## La1 Nb1 O4 (No. 115)
MACE-MPA-0 (machine-learned potential) results
volume: 12.8 Å³/atom
experimental value: La1 Nb1 O4 (C2/c): volume 13.85 Å³/atom (diffraction)

## Cd3 Fe1 Ni2 (No. 227)
DFT (PBE) results
volume: 15.9 Å³/atom